Calculated properties

crystal	space group	case	theory	remark	result	expt.
LuHfTaO6	C2/c	start: r²SCAN	GW (G0W0 from r²SCAN)	-	calculated band gap 6.17 eV	-
Ge2W5As2Te10	P-6m2	-	HSE06	-	calculated band gap 1.10 eV	-
Pa2O4S	R-3m	start: r²SCAN	GW (G0W0 from r²SCAN)	-	calculated band gap 3.04 eV	-
CdMn2SnS4	Cmmm	-	r²SCAN	-	magnetic moment 0.00 μB per atom	-
Tl2MgSc4S8	P2/m	-	r²SCAN+rVV10	-	calculated least direct gap 1.28 eV	-
Sc3CrO6	R-3	-	r²SCAN+U	the magnetic order is undecided	magnetic moment 0.30 μB per atom	-
ThTl2PbPo4	P2/m	-	HSE06	-	calculated least direct gap 1.17 eV	-
TiTaNi6	P-6m2	-	r²SCAN	-	bulk modulus 230 GPa	-
Cs2HgOBr2	C2/m	gap: HSE06	the Bethe-Salpeter equation (on r²SCAN's bands, from HSE06's gap)	-	photon energy of the first bright exciton (counted from HSE06's gap) 3.44 eV	-
CuMnF4	C2/m	-	r²SCAN	-	density 4.42 g/cm³; energy above competing phases -17 meV/atom; cohesive energy 4.15 eV/atom	-
TbDyO2Cl2	Pmma	-	PBE	-	density 6.80 g/cm³; energy above competing phases 38 meV/atom	-
Ba2InTaO6	P4/mmm	-	r²SCAN+rVV10	-	volume 14.3 Å³ per atom	-
LiAlSi2N4	I-4	-	r²SCAN	-	density 3.16 g/cm³; energy above competing phases 35 meV/atom; cohesive energy 5.57 eV/atom	-
EuOF	P4/nmm	-	r²SCAN	-	volume 14.2 Å³ per atom	-
RbNbB2O6	Pmn21	-	r²SCAN+rVV10	-	volume 13.8 Å³ per atom	RbNbB2O6 (Pc): volume = 13.71 Å³/atom (diffraction)
Ca3WO6	R-3	-	PBEsol, Reuss's bound at 300 K	-	Reuss bulk modulus at 300 K by PBEsol 110 GPa	-
YP3O9	P-6c2	-	r²SCAN	-	density 2.43 g/cm³; energy above competing phases 21 meV/atom; cohesive energy 5.78 eV/atom	-
sulvanite-type Cu3TaSe4	-	-	r²SCAN	-	density 6.30 g/cm³; energy above competing phases -91 meV/atom; cohesive energy 4.31 eV/atom	-
FeGaF6	Imma	-	PBE+U	-	density 2.87 g/cm³	-
β-Nb2C	P-31m	-	PBE	-	density 7.77 g/cm³; energy above competing phases 10 meV/atom; cohesive energy 7.79 eV/atom; states at Fermi level 0.40 per eV per atom	Nb2C (hexagonal, P63/mmc): cohesive energy = 8.1 eV per atom (atomization energy from thermochemical data at 298 K); Nb2C (phase not stated): density = 7.8 g/cm³
PbHg2Cl6	P-31m	-	r²SCAN+rVV10	-	magnetic moment 0.00 μB per atom	-
HSi2O3Cl	P1	-	optB86b-vdW	-	step in the vacuum level across a free layer 0.80 eV	-
CaSmNiFeO6	Pc	-	r²SCAN+U	-	density 6.13 g/cm³; energy above competing phases -2 meV/atom	-
Na2In2SiS6	I-42d	-	r²SCAN+rVV10	-	formation energy -0.97 eV per atom	-
V2Fe4ZnSn	P4/mmm	-	r²SCAN	-	magnetic moment 0.87 μB per atom	-
K2PdF4	I4/mmm	-	r²SCAN	-	density 3.40 g/cm³; energy above competing phases 13 meV/atom; cohesive energy 3.70 eV/atom	-
LaBiOSe2	P4/nmm	-	r²SCANh	-	calculated least direct gap 1.20 eV; density 6.88 g/cm³	-
TlCl	Cmcm	-	r²SCAN+rVV10	-	formation energy -1.20 eV per atom	TlCl (Pm-3m): formation enthalpy = -204.1 kJ/mol (298 K)
Cs2BaHgCl6	Fm-3m	-	r²SCAN+rVV10	-	bulk modulus 27 GPa	-
ZnGa2Te4	I-42m	-	DD-r²SCANH with spin-orbit coupling	-	excess of the least direct gap over the band gap by DD-r2SCANH 0.08 eV	-
AgBiTe2	P3m1	-	HSE06	-	calculated least direct gap 1.12 eV	AgBiTe2 (rocksalt (B1), Fm-3m): band gap = 0.3 eV
LiCu3Ti2O6	C2/m	-	r²SCAN	-	volume 11.0 Å³ per atom	-